Relaxed structures from a DFT study of Si on O's site in In2O3 (Ia-3)

They can include metastable forms and reference structures, such as a clean host or a free molecule. Learned potentials proposed many of the starting structures, and made any amorphous part.

A periodic cell (In32O47Si, charge +4), relaxed in r2SCAN with forces of up to 0.13 eV/Å left:
80
Lattice="0 0 -10.1568 0 10.1568 0 10.1568 0 0" pbc="T T T"
In 0.02 0.023 -10.072
O 3.699 1.362 -9.334
O 6.512 3.762 -9.206
O 1.409 6.477 -9.191
O 8.733 8.813 -9.214
O 0.96 3.697 -8.874
O 4.122 8.708 -8.88
O 9.172 1.467 -8.774
O 3.723 4.121 -8.769
O 8.78 5.95 -8.792
O 6.032 6.529 -8.828
O 6.393 0.983 -8.749
O 1.193 9.415 -8.225
In 10.024 7.503 -8.11
In 5.064 2.576 -8.035
In 3.086 0.043 -7.825
In 2.24 5.132 -7.677
In 7.891 10.113 -7.678
In 7.219 5.11 -7.641
In 10.013 2.744 -7.361
In 5.063 7.606 -7.299
O 3.957 1.455 -6.509
O 5.966 3.687 -6.476
O 3.766 6.051 -6.501
O 9.119 8.657 -6.492
O 6.302 9.212 -6.529
O 8.747 4.179 -6.354
O 1.01 6.735 -6.396
O 8.579 1.352 -6.104
O 1.363 3.761 -6.127
O 6.531 6.445 -6.057
O 3.393 8.887 -6.047
In 0.975 9.1 -5.973
O 0.866 0.97 -5.353
In 0.016 5.26 -5.186
In 4.975 -0.001 -5.08
In 2.608 2.358 -5.147
In 7.405 2.925 -5.146
In 5.158 5.116 -5.079
In 7.603 8.02 -5.131
In 2.732 7.107 -4.948
Si 9.478 1.024 -4.752
O 6.347 1.377 -4.171
O 3.724 3.792 -4.134
O 8.797 6.544 -4.06
O 1.521 8.668 -3.962
O 8.983 9.852 -3.951
O 9.347 2.449 -3.938
O 6.15 8.786 -3.761
O 3.541 1.039 -3.704
O 6.543 4.145 -3.654
O 1.371 5.934 -3.669
O 4.243 6.463 -3.687
In 5.054 2.558 -2.875
In 0.146 7.549 -2.778
In 7.287 0.098 -2.569
In 2.924 5.038 -2.511
In 7.898 5.242 -2.509
In 2.274 10.06 -2.483
In 5.154 7.646 -2.207
In 10.101 2.525 -2.003
O 1.313 4.089 -1.458
O 6.069 1.466 -1.388
O 6.398 6.096 -1.395
O 3.817 9.154 -1.445
O 8.808 0.937 -1.318
O 4.116 3.65 -1.348
O 9.191 6.561 -1.321
O 1.026 8.729 -1.19
O 1.436 1.314 -1.094
O 8.673 3.796 -1.114
O 3.671 6.389 -1.003
O 6.572 8.865 -1.03
In 5.153 0.01 -0.08
In -0.001 5.089 -0.063
In 7.586 2.231 -0.012
In 2.544 2.9 -0.045
In 5.08 5.086 -0.009
In 7.57 7.309 -0.003
In 2.63 7.884 -0.024
